| formula | space group | case | functional | remark | result | experiment |
|---|---|---|---|---|---|---|
| ideal beta-cristobalite germanium dioxide | - | under biaxial strain of -2% in the (110) plane | DFT-PBEsol | doubtful | strain energy 9.250 meV/atom | - |
| LaYAl₂O₆ | #44 | - | MACE-MPA-0+D3(BJ) (machine-learned potential) | - | softest optical mode frequency at q = 0 (negative if unstable) 58.70 cm-1 | - |
| TaOS | #31 | pressure: 6 GPa | DFT-PBE | - | cell volume per atom 15 Å^3/atom | - |
| hexagonal-diamond germanium | #194 | +0.8% uniaxial strain parallel to [112̄0] | GFN1-xTB (tight binding) | - | cell volume per atom 24 Å^3/atom | unstrained Ge (Fd-3m): volume = 22.63 Å³/atom (298 K, diffraction) |
| zinc sulfide | #156 | - | Stillinger-Weber (force field) | - | cell volume per atom 20 Å^3/atom | ZnS (8-layer polytype, P63mc): volume = 19.71 Å³/atom (diffraction) |
| Nb₃W₄Mo | #35 | - | DFT-PBEsol | - | calculated band gap 0.0 eV | - |
| W₅Mo₂C₇ | #8 | +3.6% uniaxial strain parallel to [001] | PET-OMAD-S (machine-learned potential) | - | strain energy 22.95 meV/atom; uniaxial stress σ (positive in tension) 19.55 GPa | - |
| Ag₂TaSbO₆ | #148 | - | DFT-PBE | - | unit-cell parameter a 5.557 Å; c-axis lattice parameter 13.84 Å; density 8.271 g cm⁻³; avg. NN distance r_NN 2.089 Å; minimum distance from Sb to its nearest neighbors 2.011 Å; maximum distance from Sb to its first-shell neighbors 2.011 Å | - |
| ZrSi5N8 | I-4 | - | HSE06@PBE | - | calculated E_g (direct) 4.926 eV | - |
| HfMo2 | Fd-3m | -0.5% uniaxial strain along [110] | DFT (r2SCAN) | - | DOS within ~0.2 eV of E_F 0.487 states/eV per atom; strain energy 0.316 meV/atom; uniaxial stress σ (positive in tension) -1.037 GPa | - |
| MnCrTi₂O₆ | #146 | - | MACE-MPA-0 (machine-learned potential) | - | softest optical mode frequency at q = 0 (negative if unstable) -79.04 cm-1 | - |
| W₃Mo₄ | #160 | -0.75% uniaxial strain parallel to [0001] | PET-OMAD-S (machine-learned potential) | - | strain energy 0.680 meV/atom; uniaxial stress σ (positive in tension) -1.954 GPa | - |
| α-cadmium sulfate | - | - | DFT-PBEsol | - | G_H 26.42 GPa; polycrystalline Young's modulus (Hill) 69.17 GPa | - |
| CuCdSn₂O₄ | #38 | - | DFT-PBE | - | density 6.185 g cm⁻³; avg. NN distance r_NN 2.102 Å; unit-cell parameter a 3.196 Å; b lattice parameter 9.323 Å; c-axis lattice parameter 8.602 Å; average distance from the Cu site to its 4 nearest neighbors 2.054 Å | - |
| TiSnS4 | P-3m1 | - | LDA (VWN) | - | calculated band gap 0.2 eV | - |
| HfZrGe₂O₈ | #82 | +3% biaxial (001) strain at constant perpendicular cell length | DFT-PBE | - | avg. NN distance r_NN 1.888 Å; minimum distance from Hf to its nearest neighbors 2.190 Å; maximum distance from Hf to its first-shell neighbors 2.305 Å | - |